Simulation summary

Calculations on EuGe2-type CaSi2 (P-3m1) with GGA-PBEsol yield a bulk resistivity at room temperature of 21.5 uOhm cm. Measurements on CaSi2 (6-layer polytype, R-3m) find a resistivity of 63 μΩ cm (single crystal, 295 K). With r2SCAN meta-GGA, we obtain for α-Ta<sub>2</sub>C (P-3m1) (at p = 9 GPa) a bulk resistivity at room temperature of 12.6 uOhm cm. In experiments on Ta2C (P-3m1) at ambient pressure, the resistivity is 49 μΩ cm (293 K). Calculations on B2 PdIn with GGA-PBEsol yield a bulk resistivity at room temperature of 12.5 uOhm cm. Calculations on Ti<sub>2</sub>Ga (P6<sub>3</sub>/mmc) (-4.5% biaxial strain in (0001), no Poisson relaxation) with GGA-PBEsol yield a bulk resistivity at room temperature of 41.4 uOhm cm. Calculations on L12 YPt<sub>3</sub> (Pm-3m) with GGA-PBEsol yield a bulk resistivity at room temperature of 14.2 uOhm cm. With r2SCAN meta-GGA, we obtain for WMoCSi (P3m1) a bulk resistivity at room temperature of 23.1 uOhm cm. Calculations on rock-salt ZrC (+2.25% biaxial strain parallel to (001)) with r2SCAN meta-GGA yield a bulk resistivity at room temperature of 22.0 uOhm cm. Experimentally, unstrained ZrC (Fm-3m) has a resistivity of 68 μΩ cm. With GGA-PBEsol, we obtain for TaVMoC<sub>2</sub> (R3m) a bulk resistivity at room temperature of 31.4 uOhm cm.